Ge4S3Se5 (C2), (100) surface, 15.3 Å film
functional: DFT-LDA
electron affinity χ: 4.53 eV

α-quartz SiO2 (P3221), (0001) surface, 12.7 Å film
functional: DFT-LDA
electron affinity χ: 4.95 eV
experiment: SiO2 (amorphous): electron affinity = 0.9 eV (300 K, approximate)

ordered Mo0.5W0.5S2, free-standing 2D crystal
functional: r2SCAN meta-GGA
electron affinity χ: 4.20 eV

Mg3SSe2 (I-4m2), (100) surface, 4.1 Å film
functional: HSE06@PBE
electron affinity χ: 2.71 eV

CdHgSSe (R3m), (11-20) surface, 6.5 Å film
functional: DFT-LDA
electron affinity χ: 4.82 eV

NaNbO3 (sodium niobate) (R3c, rhombohedral), (11-20) surface plane, 10.8 Å film
functional: HSE06@PBE
electron affinity χ: 3.17 eV

(11-20)-oriented Be3 S2 Se2 Zn1 surface (R3m, rhombohedral), 9.0 Å film
functional: DFT (PBEsol)
electron affinity χ: 3.84 eV

(10-11)-oriented R8 silicon surface, 5.8 Å film, hydrogen-capped
functional: DFT (PBEsol)
electron affinity χ: 3.56 eV

scotlandite (lead sulfite), (010) surface plane, 5.3 Å film
functional: HSE06@PBE
electron affinity χ: 2.55 eV

ScGaAlN3 (scandium gallium aluminum nitride) (P3m1, trigonal), (11-20) surface plane, 8.1 Å film
functional: HSE03
electron affinity χ: 2.34 eV

(11-20)-oriented ordered Mg0.25Zn0.75O surface (P3m1, trigonal), 4.9 Å film
functional: PBE+D3
electron affinity χ: 4.05 eV

orthorhombic germanium selenide, free-standing 2D crystal, 1 layer
functional: DFT-LDA
electron affinity χ: 3.69 eV
experiment: GeSe (Pnma): electron affinity = 4.27 eV (ionisation energy less the band gap)